As measured, TiSi2 (Fddd) has a volume of 14.14 Å³/atom (diffraction). With optB88-vdW, we obtain for C54-TiSi2 a mean atomic volume of 14 Å3/atom. When unstrained ZrO2 (P21/c) is measured, the volume is 11.88 Å³/atom (diffraction). Calculations on anatase-type ZrO2 (-0.5% axial strain in the [001] direction) with rigid-ion Morse (force field) yield a mean atomic volume of 14 Å3/atom. Calculations on rhombohedral ScGaO3 [R32] with MACE-MPA-0 (machine-learned potential) yield a bulk modulus of 178 GPa. Calculations on cubic PtLiSi [F-43m] (+3% biaxial strain in (001), no Poisson relaxation) with GGA-PBEsol yield a calculated band-gap energy of 0.0 eV. With r²SCAN, we obtain for tetragonal PbCdTe2 [I4/mcm] a cell parameter a of 8.093 Å, a unit-cell edge length c of 7.463 Å, a ρ of 7.811 g cm⁻³, a mean nearest-neighbour distance of 3.030 Å, a shortest Pb–X distance (X in the first shell) of 3.481 Å and a distance from lead to the furthest atom in its first coordination sphere of 4.047 Å. Calculations on monoclinic In5AlP6 [Pm] with PET-MAD-S 1.6+D3(BJ) (machine-learned potential) yield a wavenumber of the lowest-lying optical phonon at the Brillouin zone centre (negative if imaginary) of 50.01 1/cm. Calculations on a freestanding sheet of BiSbSe3 with GGA-PBEsol yield an IP of 5.7 eV. Measurements on SiO2 (amorphous) find a band gap of 8.9 eV (approximate). With HSE06@PBE, we obtain for beta-quartz SiO2 a calculated band-gap energy of 7.4 eV. With WC, we obtain for monoclinic PdNi3Si4 [Pm] (+1.5% (001) biaxial strain) a density of states within about 0.2 eV of the Fermi energy of 0.256 states/eV per atom. With SevenNet-0 (machine-learned potential), we obtain for tetragonal LiBiGe2O6 [P4/mmm] a mean atomic volume of 11 Å3/atom. With GGA-PBE, we obtain for monoclinic SrLuAl4Ge4 [P2/m] (+1.6% (001) biaxial strain) (remark: doubtful) a strain-induced change in total energy of 4.036 meV/atom. With HSE, we obtain for Cd3Zn3S5Te [P3m1] a calculated band-gap energy of 0.5 eV.